DFT results

Calculations on SnGeBi2Te5 (R3m) (+2.4% uniaxial strain along [1-100], other dimensions held) with HSE06 yield a theoretical direct gap Eg,dir of 0.410 eV.
With r2SCAN+D4, we obtain for CdGa2O4 (cadmium gallium oxide) (P-42m) (+2.4% biaxial strain in the (001) plane, other dimensions held) a theoretical direct gap Eg,dir of 1.893 eV. Measurements on unstrained CdGa2O4 (Fd-3m) find a band gap of 3.5 eV (powder, diffuse reflectance).
Calculations on Mg2GeZnO4 (Pmm2) (on the lattice of Mg2SnZnO4) with HSE06 yield a theoretical direct gap Eg,dir of 3.247 eV.
Calculations on CsRb2NbSe3Te (Cm) with HISS yield a theoretical direct gap Eg,dir of 2.930 eV.
With LDA, we obtain for KLiCu2Br4 (potassium lithium copper bromide) (I222) a theoretical direct gap Eg,dir of 2.582 eV.
Calculations on YSc2InN4 (yttrium scandium indium nitride) (Pmmm) with HSE06 yield a theoretical direct gap Eg,dir of 1.795 eV.
With HSE06, we obtain for Ga3Al2BP6 (P3m1) a theoretical direct gap Eg,dir of 1.502 eV.
With optB88-vdW, we obtain for TiSi3O8 (C2/m) a theoretical direct gap Eg,dir of 1.703 eV.
With HSEsol, we obtain for Rb5AuO2Te (P4/mmm) a theoretical direct gap Eg,dir of 2.450 eV.
With r2SCAN+rVV10+SOC, we obtain for Pb2Hg4Se3S3 (P1) (+1% biaxial strain in the (001) plane) a theoretical direct gap Eg,dir of 1.439 eV.
Calculations on ZnGa2GeN4 (Pm) with HSE06 yield a theoretical direct gap Eg,dir of 2.279 eV. As measured, ZnGa2GeN4 (alloy, P63mc) has a band gap of 3.02 eV.
With optB88-vdW, we obtain for TiMnRhGe (titanium manganese rhodium germanide) (F-43m) a theoretical direct gap Eg,dir of 0.213 eV.
With HSE12, we obtain for RbPCl6 (C2/m) a theoretical direct gap Eg,dir of 3.856 eV and a directionally averaged hole effective mass (harmonic mean) of 1.732 m_e.
Calculations on GeSiC (Imm2) with HSE12 (remark: doubtful) yield a theoretical direct gap Eg,dir of 0.588 eV.
Calculations on InAlPAs (R3m) (+0.5% biaxial strain in the (0001) plane) with N12 yield a theoretical direct gap Eg,dir of 1.433 eV.
Calculations on InGaSSe (Cm) (-0.75% biaxial strain in the (001) plane) with HSE06+D3(BJ) yield a theoretical direct gap Eg,dir of 2.450 eV.
With HSE06, we obtain for beta-cristobalite SiO2 (I-42d) (+4.5% biaxial strain in the (110) plane, other dimensions held) a theoretical direct gap Eg,dir of 7.121 eV, an energy relative to the unstrained structure of 17.30 meV atom⁻¹ and a mean biaxial stress (tension positive) of 4.062 GPa. Experimentally, unstrained SiO2 (P42/mnm) has an optical gap of 8.75 eV (single crystal, 290 K, optical absorption threshold).
Calculations on NbPtTl intermetallic (F-43m) with HSE06 yield a theoretical direct gap Eg,dir of 1.115 eV and a directionally averaged hole effective mass (harmonic mean) of 0.229 m_e.
With r²SCAN, we obtain for LiYAuGa intermetallic (F-43m) a theoretical direct gap Eg,dir of 1.256 eV.
With HSE06, we obtain for MgCd2Hg2Se5 (magnesium cadmium mercury selenide) (R3m) a theoretical direct gap Eg,dir of 0.856 eV.
Calculations on Bi2O2Se (I4/mmm) (-1.5% biaxial strain in the (110) plane) with SCAN+rVV10 yield a theoretical direct gap Eg,dir of 1.689 eV.
Calculations on BaSe2S (P-42_1m) (-3% uniaxial strain along [100], other dimensions held) with HSE06 yield a theoretical direct gap Eg,dir of 1.921 eV, an energy relative to the unstrained structure of 4.173 meV atom⁻¹ and a uniaxial stress σ (positive in tension) of -1.643 GPa.
Calculations on Na2ScInI6 (sodium scandium indium iodide) (R3) with B3PW91 yield a theoretical direct gap Eg,dir of 3.126 eV.
With mTASK, we obtain for ZnGeO3 (Amm2) a theoretical direct gap Eg,dir of 3.120 eV.